First-principles data

According to PBEsol, tantalum monoarsenide (I41md) (-1% isotropic strain within the (001) plane) (remark: without LO-TO splitting) has a highest zone-center phonon frequency of 260 cm⁻¹. Measurements on unstrained TaAs (non-centrosymmetric body-centred tetragonal, I41md) find a highest zone-centre phonon of 260.9 cm⁻¹ (single crystal, 300 K, polarized Raman scattering).
According to LDA, Si5GeN8 (Pm) (+1.5% uniaxial strain along [100]) has a theoretical band gap of 3.98 eV.
According to PET-OMat-S (machine-learned potential), Cs6CoZnCl10 (I-42m) (-1.6% uniaxial strain parallel to [110]) has an energy relative to the unstrained cell of 0.391 meV/atom and a uniaxial stress, positive in tension of -0.217 GPa.
According to PBEsol, Cd3BeS2Se2 (Cmm2) has a volume of 23.2 Å³ per atom.
At the r2SCAN level, HfCo6Ge4Si2 (P-6m2) (+1% isotropic strain within the (11-20) plane) shows a strain normal to the (11-20) plane of -0.625 %.
According to SevenNet-0 (machine-learned potential), LiZnPO4 (Pnma) has a lowest optical phonon at the zone centre (negative if imaginary) of 43.11 cm⁻¹.
According to r2SCAN, CSi5 (P3m1) has a density of states within about 0.2 eV of the Fermi level of 0.061 states/eV per atom.
According to PBEsol, TiRu2Al (P4/mmm) (+3% uniaxial strain parallel to [001]) has a density of states within about 0.2 eV of the Fermi level of 0.614 states/eV per atom, a mean Fermi velocity of 3.919 10⁵ m/s, an energy relative to the unstrained cell of 11.28 meV/atom and a uniaxial stress, positive in tension of 8.604 GPa.
At the revPBE+D3(BJ) level, zincblende zinc monoselenide (F-43m) shows a volume of 22.3 Å³ per atom. Experimentally, it has a volume of 22.76 Å³/atom (diffraction).
At the PET-OMat-S (machine-learned potential) level, Nb4VN5 (C2/m) (remark: not the ground state) shows a shear modulus (Hill average) of 106.2 GPa, a Young's modulus (Hill average) of 281.4 GPa, a Poisson's ratio (Hill average) of 0.325, a longitudinal speed of sound in a polycrystal of 7.307 km/s, a transverse speed of sound in a polycrystal of 3.719 km/s and an elastic Debye temperature of 563.8 K.
At the r2SCAN level, Cd3SeTe2 (C222) shows a lattice constant a of 4.527 Å, a lattice constant b of 7.612 Å, a lattice constant c of 10.27 Å, a density of 6.303 g/cm³, a mean distance to the nearest neighbour of 2.787 Å and a shortest distance from Se to its first shell of neighbours of 2.725 Å.
At the GFN1-xTB (tight binding) level, zinc-blende GaN (F-43m) shows an energy relative to the wurtzite structure of -10.80 meV/atom.
At the vdW-DF-C09 level, NiBr2 (R-3m) (+2.4% biaxial strain in the (0001) plane, other dimensions held) shows a lowest optical phonon at the zone centre (negative if imaginary) of 108.4 cm⁻¹.
According to r2SCAN, rocksalt stannous sulfide has a volume of 24.5 Å³ per atom. In the lab, SnS (Fm-3m) shows a volume of 24.39 Å³/atom (diffraction).
According to PBEsol, Sr2MgMoO6 (I4/m) has a lowest optical phonon at the zone centre (negative if imaginary) of 27.11 cm⁻¹, a mean electronic relative permittivity of 4.865, a long-wavelength refractive index (mean over directions) of 2.206 and a birefringence (extraordinary less ordinary index) of 0.013.
At the r2SCAN level, Cd2Mg2S3Te (Pmmm) shows a density of 4.838 g/cm³, a mean distance to the nearest neighbour of 2.704 Å, a lattice constant a of 3.907 Å, a lattice constant b of 5.569 Å, a lattice constant c of 7.843 Å and a mean distance from the Mg site to its 6 nearest neighbours of 2.774 Å.
At the LDA level, Mg2SnSiN4 (I-4) (remark: without LO-TO splitting) shows a highest zone-center phonon frequency of 782 cm⁻¹.
At the PBE level, copper(I) gallium oxide (R3m) (at 3 gigapascals) shows a density of states within about 0.2 eV of the Fermi level of 0.377 states/eV per atom and a mean Fermi velocity of 1.714 10⁵ m/s.
According to PET-OMAD-S (machine-learned potential), Ba2BiTaO6 (Pmm2) (+3% isotropic strain within the (100) plane) has a volume of 18.2 Å³ per atom.
At the PBE level, Li2MnV3O8 (R3m) shows a theoretical band gap of 0.29 eV.
At the PET-OMat-S (machine-learned potential) level, Li6CoSn2 (P-62m) shows a lowest optical phonon at the zone centre (negative if imaginary) of -28.68 cm⁻¹.
According to PBE, CuMnSb (I-4m2) (-1% isotropic strain within the (100) plane) has a volume of 18.6 Å³ per atom.
According to PBEsol, KLaTiNbO6 (F-43m) (cell parameters taken from KLaZrNbO6) has a mean distance to the nearest neighbour of 2.196 Å and a mean distance from the Ti site to its 6 nearest neighbours of 2.026 Å.
At the PBEsol level, TiNb2CN2 (P3m1) shows a volume of 10.3 Å³ per atom.
According to SevenNet-0 (machine-learned potential), BaZn (Pm-3m) has a volume of 34.9 Å³ per atom.
At the PBEsol+D3(BJ)-ATM level, NaMgP (P4/nmm) shows a shear modulus (Hill average) of 26.18 GPa, a Young's modulus (Hill average) of 65.40 GPa, an elastic constant C11 of 95.21 GPa, an elastic constant C12 of 8.14 GPa and an elastic constant C13 of 25.23 GPa.
According to LDA, cubic caesium tin bromide (+1% equibiaxial strain in (110), other strain components zero) (remark: doubtful: the result may have an error that comes from the set-up or the analysis) has a mean electron effective mass of 0.09 electron masses.
According to PBEsol, HfRuCoNi (F-43m) has a net magnetic moment of 0.65 μB per atom.
At the r²SCANh level, CrSnTe3 (R-3) shows a theoretical band gap of 0.46 eV.
At the PBE level, In5GaAs6 (Cm) shows a lattice constant a of 7.485 Å, a lattice constant b of 12.97 Å, a lattice constant c of 7.488 Å, a density of 5.298 g/cm³, a mean distance to the nearest neighbour of 2.599 Å and a β of the conventional cell of 109.4 °.
At the LDA level, La3Mg (Pm-3m) shows a mean Fermi velocity of 4.001 10⁵ m/s, a shear modulus (Hill average) of 19.43 GPa, a Young's modulus (Hill average) of 49.26 GPa, an elastic constant C11 of 55.15 GPa, an elastic constant C12 of 25.44 GPa and an elastic constant C44 of 23.25 GPa.
According to r2SCAN, SrGaAl2Si (P-3m1) (+1% uniaxial strain parallel to [1-100]) has a lattice constant a of 4.193 Å, a lattice constant c of 15.44 Å, a density of 3.410 g/cm³, a mean distance to the nearest neighbour of 2.689 Å, a shortest distance from Al to its first shell of neighbours of 2.550 Å and a longest distance from Al to its first shell of neighbours of 2.967 Å.